{"formula": "ZnLiKTe2", "sg": "#119", "xc": "GGA-PBEsol", "V/N [A^3/atom]": 27.4}
{"formula": "PtTa7", "sg": "#139", "case": "-1% [100] uniaxial strain", "xc": "EAM (force field)", "V/N [A^3/atom]": 17.9}
{"formula": "Ca2K2PAs", "sg": "#99", "xc": "DFT-LDA", "V/N [A^3/atom]": 29.9}
{"formula": "RhVSb", "sg": "#216", "xc": "HSE", "remark": "doubtful: the cells may be in different spin or electronic states, so their differences needn't come from the stated change; without LO-TO splitting", "highest Γ-point phonon frequency [1/cm]": 192}
{"formula": "Al5In2As4P3", "sg": "#160", "case": "biaxially strained by -0.5% in the (0001) plane", "xc": "r²SCAN", "strain energy [meV atom⁻¹]": 0.606, "avg. in-plane stress (+ = tension) [GPa]": -0.840}
{"formula": "RuNbSi", "sg": "#187", "case": "biaxially strained by +3% in the (10-10) plane", "xc": "GGA-PBEsol", "lowest ω_opt(Γ) (< 0 if imaginary) [1/cm]": 120.3}
{"formula": "In3AlN2PAs", "sg": "#1", "case": "-3% [001] uniaxial strain", "xc": "PET-MAD-S 1.6 (machine-learned potential)", "remark": "without LO-TO splitting", "highest Γ-point phonon frequency [1/cm]": 657}
{"formula": "CaAl2Te4", "sg": "P4/nbm", "case": "+1% biaxial strain in the (001) plane", "xc": "ωB97X", "calculated band gap [eV]": 6.14}
{"formula": "AuTa2", "sg": "#140", "xc": "r²SCAN", "density [g/cc]": 17.06, "⟨dNN⟩ [Å]": 2.684, "unit cell dimension a [Å]": 6.511, "c [Å]": 5.133, "⟨d⟩ from the Ta site to its 15 NNs [Å]": 3.145}
{"formula": "Cd3BeSe2Te2", "sg": "#25", "case": "using the BeHg3Se2Te2 cell parameters", "xc": "r²SCAN", "⟨dNN⟩ [Å]": 2.614, "⟨d⟩ from the Cd site to its 4 NNs [Å]": 2.736}
{"formula": "VTi2W3", "sg": "P4/mmm", "xc": "vdW-DF3-opt2", "V/N [A^3/atom]": 15.3}
{"formula": "Hg3Zn3SeTe5", "sg": "#25", "xc": "r²SCAN", "calculated band gap [eV]": 0.32}
{"formula": "HgK2Te2", "sg": "#139", "xc": "GGA-PBEsol", "directionally averaged hole effective mass (harmonic mean) [mₑ]": 0.739, "median optical transition energy [eV]": 4.271}
{"formula": "SnCaBa2Te4", "sg": "#10", "xc": "HISS+SOC", "calculated Eg (direct) [eV]": 2.373}
{"formula": "cubic perovskite FeSrO3", "xc": "GGA-PBEsol", "V/N [A^3/atom]": 10.9}
{"formula": "zircon-type VLuO4", "sg": "#141", "case": "-1.2% [001] uniaxial strain", "xc": "PET-MAD-S 1.6 (machine-learned potential)", "V/N [A^3/atom]": 12.7, "observed": "unstrained VLuO4 (I41/amd): volume = 12.80 Å³/atom (298 K, diffraction)"}
{"formula": "In3Al2As5", "sg": "R3m", "xc": "PET-OMat-S (machine-learned potential)", "isotropic average of the lattice thermal conductivity tensor at 300 K [W/(m·K)]": 14.63, "lattice thermal conductivity perpendicular to the c axis at 300 K [W/(m·K)]": 17.51, "mean phonon thermal conductivity κph at 300 K, excluding phonon-isotope scattering [W/(m·K)]": 14.64}
{"formula": "La2InGe3Al4", "sg": "Amm2", "xc": "r²SCAN", "V/N [A^3/atom]": 21.5}
{"formula": "Al2VZr", "sg": "#123", "xc": "GGA-PBEsol", "K0 [GPa]": 127}
{"formula": "Ti2NiPd2", "sg": "Cm", "xc": "r²SCAN", "remark": "doubtful: it relaxed to a cell whose proportions differ from the given one's by over 8%", "K0 [GPa]": 171}
{"formula": "Bi2Na2O2SSe", "sg": "#99", "case": "-1.5% [001] uniaxial strain", "xc": "r²SCAN", "remark": "without LO-TO splitting", "highest Γ-point phonon frequency [1/cm]": 448}
{"formula": "ReK2RbO4", "sg": "#82", "xc": "GGA-PBEsol", "lowest ω_opt(Γ) (< 0 if imaginary) [1/cm]": 74.25, "average high-frequency dielectric constant": 3.163, "direction-averaged n(0)": 1.779, "birefringence Δn (ne − no)": -0.061}
{"formula": "Tl2HSBr", "sg": "#11", "case": "-2% [100] uniaxial strain", "xc": "GGA-PBEsol", "lowest ω_opt(Γ) (< 0 if imaginary) [1/cm]": 25.14, "average high-frequency dielectric constant": 7.226, "direction-averaged n(0)": 2.688}
{"formula": "GaB4AsP3Sb", "sg": "#1", "xc": "r²SCAN", "directionally averaged hole effective mass (harmonic mean) [mₑ]": 0.295, "max. Γ phonon freq. (computed cell) [1/cm]": 730.0, "energy of mixing ΔE_mix (reference states: GaB4P4Sb and GaB4As4Sb, both in space group I-4) [meV atom⁻¹]": 2.032}
{"formula": "Sc3As2S", "sg": "#164", "case": "(0001) plane strained biaxially by +3.6%, remaining dimensions unchanged", "xc": "r²SCAN", "remark": "without LO-TO splitting", "highest Γ-point phonon frequency [1/cm]": 255}
{"formula": "La2Hf2O7", "sg": "C2/m", "xc": "r²SCAN", "Hill-averaged shear modulus GH [GPa]": 25.17, "modulus of elasticity (Hill average) [GPa]": 70.13, "Poisson's ratio (Voigt–Reuss–Hill average)": 0.393, "longitudinal sound velocity vl (polycrystalline) [km s⁻¹]": 4.766, "S-wave velocity of the polycrystalline material [km s⁻¹]": 2.002}
{"formula": "CdK2Cl4", "sg": "#12", "xc": "GGA-PBEsol", "average high-frequency dielectric constant": 2.956, "direction-averaged n(0)": 1.719}
{"formula": "alpha-InCuSe2", "case": "(110) plane strained biaxially by +2.4%, remaining dimensions unchanged", "xc": "r2SCAN+rVV10", "strain energy [meV atom⁻¹]": 12.09, "avg. in-plane stress (+ = tension) [GPa]": 3.176}
{"formula": "CdCu2GeSe4", "sg": "#82", "case": "using the Cu2ZnGeSe4 cell parameters", "xc": "B1WC", "calculated band gap [eV]": 1.10, "observed": "unstrained CdCu2GeSe4 (α, stannite type, I-42m): band gap = 1.29 eV"}
{"formula": "MoW4Ta", "sg": "#35", "xc": "r²SCAN", "unit cell dimension a [Å]": 3.181, "unit-cell parameter b [Å]": 4.515, "c [Å]": 13.49, "density [g/cc]": 17.35, "⟨dNN⟩ [Å]": 2.732}
{"formula": "Mo2W3NbC3", "sg": "#156", "xc": "revTPSS", "remark": "doubtful: it includes the strain energy of another functional's geometry", "ΔEf [eV per atom]": -0.17}
{"formula": "Ta2TiHfGe2", "sg": "#107", "xc": "HSE", "electronic density of states near the Fermi level (within about 0.4 eV) [states/eV per atom]": 0.388}